Ta2NbBr7 in No. 139 was studied in DD-r2SCANH with spin-orbit coupling, where its difference between the lowest direct and fundamental band gaps (E_dir − E_g) in DD-r2SCANH equals 0.00 eV.

NaRhSe2 in No. 166 was studied in r2SCAN, where its D_calc equals 5.79 g cm⁻³, its ΔE vs. competing phases equals 20 meV atom⁻¹ and its cohesive energy of the solid equals 3.73 eV atom⁻¹.

Within r2SCAN, Mn2CoNiGe2 in Pmc21 is found to have a D_calc of 7.70 g cm⁻³, a ΔE vs. competing phases of 20 meV atom⁻¹, a cohesive energy of the solid of 4.19 eV atom⁻¹ and an electronic DOS g(E_F) of 0.38 per eV per atom.

Within r2SCAN, Li2EuSn in No. 225 is found to have a bulk modulus K of 35 GPa.

Experiment gives BaRhO3 (P63/mmc) a volume of 13.78 Å³/atom (diffraction). Within r2SCAN, BaRhO3 in No. 221 is found to have a mean atomic volume of 13.0 A^3/atom.

Within r2SCAN, Sr(OCN)2 in No. 43 is found to have a formation energy per atom of -1.26 eV atom⁻¹.

Within r2SCAN, MnMoN2 in No. 57 is found to have a mean atomic volume of 10.0 A^3/atom.

Within r2SCAN+U, VOCl2 in No. 40 (remark: the magnetic order is undecided) is found to have a magnetic moment of 0.25 μ_B/atom.

Within r2SCAN+rVV10, Cs2AgI2Cl4 in No. 139 is found to have a D_calc of 4.26 g cm⁻³, a ΔE vs. competing phases of 74 meV atom⁻¹ and a cohesive energy of the solid of 2.67 eV atom⁻¹.

EuGa2 in No. 194 was studied in r2SCAN, where its rigidity modulus equals 40 GPa and its elastic modulus equals 97 GPa.

L12 Ni3Pt was studied in phonons alone in PBEsol, with the spins held in order, at 300 K, where its ρ_ph(300 K) equals 3.70 uOhm cm and its phonon-limited electron mean free path at 300 K equals 34.2 nm.

TlCuSb2Te4 in No. 36 was studied in r2SCAN+rVV10, where its bulk modulus K equals 26 GPa.

Within r2SCAN, BaPt5 in No. 191 is found to have a magnetic moment of 0.00 μ_B/atom.

Within r2SCAN, KMn3CuP3 in Pmmn is found to have a mean atomic volume of 18.8 A^3/atom.

AcBe2SeBr5 in No. 113 was studied in r2SCAN+rVV10, where its magnetic moment equals 0.00 μ_B/atom.

Within r2SCAN, TlCu2IBr2 in No. 63 is found to have a formation energy per atom of -0.50 eV atom⁻¹.

BaCu2TiSe4 in No. 13 was studied in HSEsol, where its mean atomic volume equals 26.0 A^3/atom.

Within r2SCAN, RhCu2 in No. 164 is found to have a mean atomic volume of 12.4 A^3/atom.

Sr3CaHfO6 in R-3c (compare: mixture) was studied in LDA against the same mixture, where its LDA energy relative to the mixture of competing phases equals 41 meV atom⁻¹.

Measurements on KCoO2 (P4/nmm) find a volume of 14.36 Å³/atom (diffraction). Within r2SCAN+U, KCoO2 in No. 33 is found to have a mean atomic volume of 15.3 A^3/atom.

Within r2SCAN, CaPd2AuSb in No. 129 is found to have a D_calc of 9.02 g cm⁻³, a cohesive energy of the solid of 3.89 eV atom⁻¹ and an electronic DOS g(E_F) of 0.368 per eV per atom.

Fe11O16 in No. 5 was studied in r2SCAN+U, where its mean atomic volume equals 11.1 A^3/atom.

Within r2SCAN, the L10 TaIr (101) surface is found to have a surface energy γ of 2.45 J/m^2.

Measurements on USbTe (P4/nmm) find an ordered moment of 1.93 μB (tetragonal P4/nmm, single crystal, for U, magnetization) and a saturation moment per atom of 0.6433 μB (2 K, vibrating-sample magnetometry). Within r2SCAN, USbTe in No. 129 (remark: the magnetic order is undecided) is found to have a maximum atomic magnetic moment μ_max of 2.63 Bohr magnetons, a spontaneous magnetization of 0.36 T, an abs(P(E_F)) of 79 % and an E(lowest non-FM order) − E(FM) of 2 meV per magnetic atom.

Within r2SCAN+rVV10, KFe2Se2 in No. 12 is found to have a maximum atomic magnetic moment μ_max of 3.02 Bohr magnetons, a spontaneous magnetization of 0.00 T and an abs(P(E_F)) of 0.0 %.

LaMg2RuO6 in P21 was studied in r2SCAN, where its formation energy per atom equals -2.50 eV atom⁻¹.

Pb6Te5I2 in No. 1 was studied in PBEsol, where its D_calc equals 7.53 g cm⁻³.

ZrNbI5 in No. 2 was studied in r2SCAN+rVV10, where its formation energy per atom equals -0.89 eV atom⁻¹.

Within r2SCAN, ScMnC2 in No. 194 (without spin polarization) is found to have a bulk modulus K of 224 GPa.

Within r2SCAN, Ba4Ti2O7 in No. 12 is found to have a calculated band gap E_g of 0.00 eV.

CeRh2Si in Cmcm was studied in PBE, where its D_calc equals 8.46 g cm⁻³, its ΔE vs. competing phases equals -17 meV atom⁻¹, its cohesive energy of the solid equals 6.08 eV atom⁻¹ and its electronic DOS g(E_F) equals 1.31 per eV per atom.

Ca2Al2O5 in No. 46 was studied in evGW0, where its calculated band gap E_g equals 6.70 eV.